DFT results

compound, symmetry, theory, calculated bandgap [eV], lab value
rhombohedral ZnInAsSe, #160, HSE06, 1.02, -
CuAlCl4, Pbca, HSE06+D3, 4.58, "CuAlCl4 (P-42c): optical gap 4.3 eV (powder, diffuse reflectance edge)"
monoclinic LiGeO2F, #12, G0W0 with spin-orbit coupling, 7.41, -
trigonal B7AsO12, #144, HSE06, 6.35, -
tetragonal AgBe2AlTe4, #82, G0W0 with spin-orbit coupling, 2.55, -
monoclinic LiGeTaO5, #14, HSE06, 5.56, -
cubic Cu4Hf3S8, #212, r2SCAN+rVV10, 0.00, -
FeZr6Br12, R-3, HSE06, 0.00, -
hexagonal AlAsO3, #182, r2SCAN+rVV10, 4.09, -
cubic SrLa2O4, #227, HSE06, 5.14, -
tetragonal RbReO4, #88, r²SCAN, 4.74, -
triclinic GaAlTe2, #2, HSE06, 1.97, -